Simulation summary

| compound | symmetry | system | experimental value | method | remark | result |
|---|---|---|---|---|---|---|
| orthorhombic NaYSSe | Cmmm | - | - | DFT-HSE06 | - | theoretical minimum direct band gap 2.584 eV |
| tetragonal lithium peroxide | P4₂/mnm | [100] axis strained uniaxially by +1.6% | unstrained LiO (P63/mmc): highest zone-centre phonon = 790 cm⁻¹ (powder, Raman) | DFT-PBEsol | without LO-TO splitting | maximum zone-center phonon frequency (no LO-TO splitting) 879 cm-1 |
| tetragonal SnCu₂Au₂Sb | I4mm | under biaxial strain of +1% in the (001) plane | - | DFT-r2SCAN | - | volume per atom 18.6 Å³/atom |
| AlGaS3 | Cc | - | - | BEEF-vdW | - | bulk modulus B 33 GPa |
| YZrCu2Ga2 | P-6m2 | - | - | DFT-PBEsol | - | formation energy per atom -0.53 eV atom⁻¹ |
| tetragonal RuV | P4/mmm | - | - | HISS+SOC | - | lowest ω_opt(Γ) (< 0 if imaginary) 93.71 cm-1 |
| rhombohedral IrKSe₂ | R3̄m | - | - | WC | - | direction-averaged hole mass mh (harmonic mean) 0.834 m_0 |
| tetragonal SnAlCuSe₄ | I4̄ | under biaxial strain of -1% in the (001) plane | - | LAK | - | volume per atom 26.1 Å³/atom |
| orthorhombic Mo₂ZrCN₂ | Imm2 | - | - | DFT-PBEsol | - | volume per atom 10.8 Å³/atom |
| MgAgAs-type NiLuSb | - | external pressure of 12 GPa | NiLuSb (F-43m) at ambient pressure: volume = 20.04 Å³/atom (diffraction) | DFT-r2SCAN | - | volume per atom 18.3 Å³/atom |
| tetragonal GaAuLa₄ | P4/mmm | - | - | MACE-MPA-0 (machine-learned potential) | - | elastic stiffness constant C44 16.56 GPa; Poisson's ratio (Voigt–Reuss–Hill average) 0.356; polycrystalline P-wave velocity 2.722 km s⁻¹; transverse elastic wave velocity in the polycrystal 1.287 km s⁻¹; ΘD (elastic) 137.6 K |
| rhombohedral MoV₂N₃ | R32 | - | - | PET-OMAD-S (machine-learned potential) | - | bulk modulus B 326 GPa |